Computed values

Compound & Symmetry & System & Theory & Remark & net spin moment [μB per atom] & observed \\
\hline
CoCu & P-6m2 & - & SCAN & - & 0.86 & - \\
Ba2CoMoO6 & Fm-3m & +2% biaxial strain in the (001) plane & DFT (r2SCAN) & - & 0.30 & - \\
C2FV3 & P-4m2 & +1.2% biaxial strain in the (001) plane & DFT (PBE) & - & 0.31 & - \\
As3FeY3 & Cmce & - & DFT (PBE) & - & 0.29 & - \\
AlB2-type CrB2 & P6/mmm & at 8 GPa & DFT (PBEsol) & - & 0.26 & - \\
MnHgSSe & R3m & - & PW91 & not the ground state & 1.25 & - \\
Cu2FeS4Sn & I-42m & +3% uniaxial strain along [110] & DFT-LDA & - & 0.44 & - \\
LiMnNbO4 & P4322 & - & PBEsol+U & - & 0.71 & - \\
Co & Fm-3m & -0.5% biaxial strain in the (110) plane & DFT (PBE) & - & 1.62 & unstrained Co (close-packed cubic, Fm-3m): saturation moment per atom 1.7 μB \\
CrK8O6 & P63cm & - & DFT (r2SCAN) & - & 0.13 & - \\
CaCuO12V4 & P-1 & +0.75% biaxial strain in the (001) plane & DFT-LDA & - & 0.00 & - \\
Co2Fe3Mn & P4/mmm & on the lattice of Fe3Co2Pt & RPBE & - & 2.45 & - \\
FeMnPdPt & Cmmm & on the lattice of MnFePtNi & DFT (PBEsol) & - & 1.49 & - \\
S2V & - & freestanding sheet, +2.4% biaxial strain in its plane & DFT-LDA & - & 0.05 & - \\
AlCo & R-3m & +1% biaxial strain in the (0001) plane, other dimensions held & DFT (PBE) & - & 0.68 & - \\
MnOsTi2 & Fm-3m & at 6 GPa & SCAN & - & 0.12 & - \\
MnO4Tl2 & Fd-3m & - & PBE+U & - & 0.00 & - \\
CSiSnTi & R3m & - & rev-vdW-DF2 & - & 0.03 & - \\
Mn3Ni3Sn2 & Pm & -2.4% uniaxial strain along [100] & DFT (r2SCAN) & - & 0.59 & unstrained Ni1.5Mn1.5Sn (alloy, Fm-3m): saturation moment per atom 1 μB (3 K, SQUID M(H) extrapolated from 7 T to zero field) \\
MnTe & P63/mmc & -1.5% biaxial strain in the (0001) plane & HSE03 & - & 0.00 & - \\
FeMn3Zn4 & P4/mmm & - & PBE+rVV10L & - & 1.31 & - \\
RuCo2Ni3Si3 & Amm2 & on the lattice of RuPd2Ni3Si3 & RPBE & - & 0.20 & - \\
Sr2ZrRuO6 & C2/m & -1.6% uniaxial strain along [001] & DFT (PBE) & - & 0.20 & - \\
FeSe2 & P-3m1 & - & hybrid DFT (HSE06) & not the ground state & 0.71 & - \\